First-principles data

Compound, Space group, System, Theory, Remark, Volume [Å³/atom], observed
SnAuSc, "P6̄2m, No. 189", -, optPBE-vdW, -, 21.8, SnAuSc (F-43m): volume = 22.04 Å³/atom (diffraction)
ZrSnPtSe6, R3, at 1 GPa, r2SCAN+D3(BJ), -, 24.1, -
Pt₉FeMn₂, "P3̄m1, No. 164", -, HISS, -, 14.9, -
Fe₃Ge, "Pm3̄m, No. 221", +2% uniaxial strain along [001], MACE-MPA-0 (machine-learned potential), -, 12.3, unstrained Fe3Ge (P63/mmc): volume = 12.21 Å³/atom (diffraction)
PbSi₉C₂, "P3m1, No. 156", -, r2SCAN+rVV10, -, 19.0, -
VRh₃As₄, "Pm, No. 6", -, DFT (PBEsol), -, 15.2, -
tristrontium dinitride (Sr₃N₂), "C2/m, No. 12", +1.5% uniaxial strain along [100], PET-OMat-S (machine-learned potential), doubtful: it relaxed to a cell whose proportions differ from the given one's by over 8%, 23.1, -
trizinc diantimonide (Zn₃Sb₂), "R3̄c, No. 167", -, PET-OMAD-S (machine-learned potential), -, 21.4, -
1T-niobium(IV) sulfide, "P3̄m1, No. 164", -1.5% uniaxial strain along [0001], rev-vdW-DF2, -, 18.6, -
GaRuMnNb, "F4̄3m, No. 216", -, r2SCAN+rVV10, doubtful, 14.8, -
MoZrTiSe6, Cm, -, rev-vdW-DF2, -, 21.8, -
Ti3TaTl2C2, P3m1, at 6 GPa, HSE06 hybrid DFT, -, 14.6, -
Al₆Ru₂Mo, "Fmmm, No. 69", -, DFT (PBEsol), -, 14.2, -
Mo₄W₂Nb, "C2/m, No. 12", at 12 GPa, DFT (PBEsol), -, 15.1, -
Rb2SiAsP, Ima2, -, r2SCAN meta-GGA, -, 31.2, -
Ni₃Co₃Mo₄, "P3m1, No. 156", -, DFT (PBEsol), -, 12.6, -